- layered hexagonal scandium nitride, hexagonal wurtzite as starting point: PBEsol volume 13 Å^3/atom [measured: ScN (Fm-3m): volume = 11.39 Å³/atom (diffraction)]
- AgCuAl2 (Pmm2), +1.5% uniaxial strain along [001]: PBE+D4 volume 15 Å^3/atom
- rhombohedral MgGeTi2O6 (R3): SevenNet-0+D3(BJ) (machine-learned potential) (remark: doubtful: the cell's symmetry or starting geometry may have kept it from a lower structure) volume 11 Å^3/atom
- trigonal ordered Ge0.875Sn0.125 (P3m1): GFN1-xTB (tight binding) volume 25 Å^3/atom
- tetragonal WTaGe2Si2 (P4mm): SCAN volume 15 Å^3/atom
- trigonal Sc2BN3 (P-3m1): PBE volume 9 Å^3/atom
- orthorhombic SrLaAuSi3 (Amm2): LDA volume 22 Å^3/atom
- tetragonal Cu3Ag3Sn2 (P4mm), -4.5% biaxial strain parallel to (001): PBE volume 17 Å^3/atom
- Sn2Ti2S7Se (P3m1): PBE+D3(BJ) volume 20 Å^3/atom
- orthorhombic ordered Hf0.125Ti0.875Si (Pmmm), uniaxially strained by -0.8% along [010]: PBEsol volume 14 Å^3/atom
- rutile-type iridium oxide, +1.5% biaxial strain parallel to (001): SCAN volume 11 Å^3/atom [measured: unstrained IrO2 (P42/mnm): volume = 10.68 Å³/atom (diffraction)]
- α-quartz silica: WC volume 13 Å^3/atom [measured: volume = 12.56 Å³/atom (diffraction)]